GaAl2As2Sb (space group I-4m2) by PBEsol (remark: doubtful) => εs 14.3
YLuH4 (space group P4/mmm), superlattice, 1/1 stacking by MACE-MPA-0 (machine-learned potential) => bulk modulus B0 96 GPa
NaGeCl3 (space group R3c), under biaxial strain of +2.25% in the (0001) plane, other dimensions fixed by r2SCAN+D3(BJ)-ATM => εs 4.8
rutile GeO2, +2.4% uniaxial deformation along [110] by PET-OMAD-S+D3(BJ) (machine-learned potential) => strain energy 6.760 meV atom⁻¹, stress along the uniaxial loading direction (positive for tension) 9.402 GPa
Al4N3P (space group I-42m) by PBEsol => stiffness matrix element C13 127.3 GPa, stiffness matrix element C33 186.5 GPa, stiffness matrix element C44 128.2 GPa, polycrystalline Poisson's ratio ν (Hill average) 0.268, Vickers hardness (empirical model) 13.02 GPa, polycrystalline P-wave velocity 9.502 km/s
delafossite AgInO2 (space group R-3m) by MACE-MPA-0 (machine-learned potential) => volume 15.6 Å³/atom; vs expt.: volume 14.63 Å³/atom (diffraction)
AgTl2TaO4 (space group Cm) by PBEsol (remark: without LO-TO splitting) => ω_max(Γ) 809 cm-1
ZrMnZn4 (space group F-43m) by PBEsol (remark: without LO-TO splitting) => ω_max(Γ) 343 cm-1
NbW2Mo5 (space group I4/mmm) by PET-OMAD-S (machine-learned potential) => stiffness matrix element C44 80.73 GPa, polycrystalline Poisson's ratio ν (Hill average) 0.334, polycrystalline P-wave velocity 5.546 km/s, transverse acoustic velocity vT in polycrystalline form 2.767 km/s, elastic Debye temperature θD 369.5 K
HfZrSe2Te2 (space group P-3m1) by r2SCAN+D3(BJ) (remark: without LO-TO splitting) => ω_max(Γ) 233 cm-1
HfVW (space group P3m1), on the lattice of TiVW by LAK => N(E) within ~0.2 eV of EF 0.984 states/eV per atom, average Fermi velocity 3.283 10⁵ m/s
MgTl2SiTe4 (space group I-42m) by PET-OMat-S (machine-learned potential) => volume 33.0 Å³/atom